| compound | symmetry | system | functional | remark | calculated smallest direct gap [eV] | measured |
|---|---|---|---|---|---|---|
| ordered Mg0.5Zn0.5S0.5Se0.5 | P3m1 | - | HSE06@PBE | - | 3.057 | - |
| ordered Sn0.5Si0.5O2 | Cmmm | +1.5% biaxial strain in the (010) plane, other dimensions held | PBE0@PBE | - | 4.321 | - |
| In6Se7 | P21/m | +0.8% biaxial strain in the (001) plane | r2SCANh | doubtful | 0.718 | unstrained In6Se7 (P21/m): smallest direct gap = 0.77 eV (300 K, microthermoreflectance) |
| Ga2InN3 | I-4m2 | -2% biaxial strain in the (001) plane | HSE06@PBE | - | 1.824 | - |